[DFT-r2SCAN] GaTa4C3 (P63/mmc): shear modulus = 158 GPa, Young's modulus = 392 GPa
[r2SCAN+rVV10] ZnC4O4·2H2O (C2/c): shear modulus = 15 GPa, Young's modulus = 41 GPa
[DFT-r2SCAN] Fe4MnTi (F-43m): shear modulus = 86 GPa, Young's modulus = 218 GPa
[r2SCAN+rVV10] RbSO2F (P21/m): shear modulus = 10 GPa, Young's modulus = 27 GPa
[r2SCAN+rVV10] Ge3Te2Se (P-3m1): shear modulus = 49 GPa, Young's modulus = 114 GPa
[r2SCAN+rVV10] CrO3 (Ama2): shear modulus = 10 GPa, Young's modulus = 26 GPa
[DFT-r2SCAN] Ti8C5 (R-3m): shear modulus = 122 GPa, Young's modulus = 298 GPa
[DFT-r2SCAN] stannite GaZn2CuS4: shear modulus = 37 GPa, Young's modulus = 97 GPa
[DFT-r2SCAN] ZnIn2SnO6 (Ibca): shear modulus = 65 GPa, Young's modulus = 173 GPa
[DFT-r2SCAN] Cd4OS3 (P-43m): shear modulus = 16 GPa, Young's modulus = 44 GPa
[DFT-r2SCAN] HfSnO4 (Cmmm): shear modulus = 104 GPa, Young's modulus = 268 GPa
[DFT-r2SCAN] wurtsalt ZrZnN2: shear modulus = 89 GPa, Young's modulus = 231 GPa
[DFT-r2SCAN] Pr3NiTe (P21/m): shear modulus = 22 GPa, Young's modulus = 58 GPa
[DFT-r2SCAN] Ti4HfN4 (I4/m): shear modulus = 140 GPa, Young's modulus = 352 GPa
[DFT-r2SCAN] Ti5N2 (C2/c): shear modulus = 97 GPa, Young's modulus = 247 GPa
[DFT-r2SCAN] Al6TiLi (Fm-3m): shear modulus = 63 GPa, Young's modulus = 156 GPa
[r2SCAN+rVV10] Al2Sr3As4 (C2/c): shear modulus = 31 GPa, Young's modulus = 77 GPa
[DFT-r2SCAN] TiNb3C4 (Pm-3m): shear modulus = 217 GPa, Young's modulus = 526 GPa
[DFT-r2SCAN] Zn2SnSiN4 (Pmn21): shear modulus = 93 GPa, Young's modulus = 237 GPa
[DFT-r2SCAN] ZnCdGe2P4 (I-4): shear modulus = 46 GPa, Young's modulus = 115 GPa
[DFT-r2SCAN] Nb3Te2 (I4/mmm): shear modulus = 25 GPa, Young's modulus = 65 GPa
[DFT-r2SCAN] Al4FeMn (P4/mmm): shear modulus = 91 GPa, Young's modulus = 215 GPa
[DFT-r2SCAN] Ta2Bi4O11 (P-1): shear modulus = 48 GPa, Young's modulus = 122 GPa
[DFT-r2SCAN] rhombohedral Sb2Te3 (R-3m): shear modulus = 15 GPa, Young's modulus = 36 GPa; vs experiment: shear modulus = 18 GPa (polycrystal, 300 K, resonant ultrasound), Young's modulus = 45 GPa (polycrystal, 300 K, resonant ultrasound)
[DFT-r2SCAN] MgSrGe (P4/nmm): shear modulus = 33.6 GPa, Young's modulus = 80.3 GPa
[DFT-r2SCAN] La2O (P4/mmm): shear modulus = 29 GPa, Young's modulus = 77 GPa
[DFT-r2SCAN] Ga3NiHf2 (R-3m): shear modulus = 92 GPa, Young's modulus = 227 GPa
[DFT-r2SCAN] La4Mg (I4/mmm): shear modulus = 19 GPa, Young's modulus = 46 GPa
[DFT-r2SCAN] Ca3AsBr3 (Pm-3m): shear modulus = 26 GPa, Young's modulus = 63 GPa
[DFT-r2SCAN] Al4In2O9 (P-3c1): shear modulus = 109 GPa, Young's modulus = 282 GPa
[DFT-r2SCAN] Zn2CaP2 (P-3m1): shear modulus = 51 GPa, Young's modulus = 124 GPa
[DFT-r2SCAN] Ca2Sn3O8 (C2/m): shear modulus = 51 GPa, Young's modulus = 135 GPa